Q: What does PBEsol give for CdHg2Be2Te5 (R3m)?
A: The theoretical minimum direct band gap is 0.161 eV.

Q: What does LDA give for ZnTl2 (I4/mcm) (on the lattice of ZnIn2)?
A: The theoretical band gap E_g is 0.00 eV.

Q: What does revTPSS give for GaCo2Hf (Fm-3m) (uniaxial strain ε = -2% along [111])?
A: The magnetic moment per atom is 0.25 μB/atom.
Experiment gives unstrained GaCo2Hf (Fm-3m) a saturation moment per atom of 0.15 μB.

Task: estimate the r2SCAN result for GaAl3Cu4Ge4 (I4mm).
Answer: density of electronic states g(E) within roughly 0.4 eV on either side of the Fermi level 0.280 states/eV per atom